crystal & space group & system & method & remark & result & lab value \\
\hline
ordered W$_{0.2}$Mo$_{0.8}$S$_{0.8}$Se$_{1.2}$ & Cm & - & rVV10 & without LO-TO splitting & top zone-centre optical mode 401 cm-1 & - \\
ordered Hf$_{0.25}$Zr$_{0.25}$Ti$_{0.5}$NiSi & Cm & - & BLYP & doubtful: it includes the strain energy of another functional's geometry & formation enthalpy -0.21 eV atom⁻¹ & - \\
Sc$_4$Zr$_5$ & I4/mmm & (101) face, 8.1 Å film & r2SCAN & - & average nearest-neighbor distance 3.011 angstrom; film thickness (nucleus to nucleus) 6.640 angstrom; shortest interatomic distance 2.813 angstrom & - \\
Nb$_8$Fe & Fmmm & (010) face, 4.8 Å film & HISS & - & density of states N(E) averaged over approximately E$_F$ ± 0.2 eV 0.660 states/eV per atom & - \\
Ti$_6$TlSnC$_2$ & Fm-3m & - & HSEsol & - & cell volume per atom 14.6 Å³/atom & - \\
V$_2$O$_3$ & C2/m & (100) face, 5.0 Å film & HSE06 & - & theoretical band gap E$_g$ 0.00 eV & bulk V2O3 (monoclinic, antiferromagnetic insulator, C2/c): band gap = 0.75 eV (single crystal, optical conductivity) \\
Ag$_4$Cu & R-3m & (10-11) face, 9.8 Å film & r2SCAN & - & theoretical band gap E$_g$ 0.00 eV & - \\
Fe$_2$Nb$_2$O$_7$ & C2/m & (010) face, 8.1 Å film & r2SCAN & - & average nearest-neighbor distance 1.885 angstrom; film thickness (nucleus to nucleus) 7.045 angstrom; shortest interatomic distance 1.815 angstrom & - \\